Calculated properties

Calculations on Cs₄Na₂Gd₂H₃F₉ in Pm-3m with an estimate of Ce³⁺'s light (r²SCAN+U ΔSCF and a learned potential's force constants, scaled to measurement) yield an est. Ce(III) 5d-to-4f transition energy in emission of 1.96 eV.

Calculations on CsRb₂CaH₅ in Immm with an estimate of Ce³⁺'s light (r²SCAN+U ΔSCF and a learned potential's force constants, scaled to measurement) yield an est. Ce(III) 5d-to-4f transition energy in emission of 1.86 eV.

With an estimate of Ce³⁺'s light (PBEsol ΔSCF and a learned potential's force constants, scaled to measurement), we obtain for Rb₂Y₃BO₄N₂ in P6₃/mmc an est. Ce(III) 5d-to-4f transition energy in emission of 2.17 eV.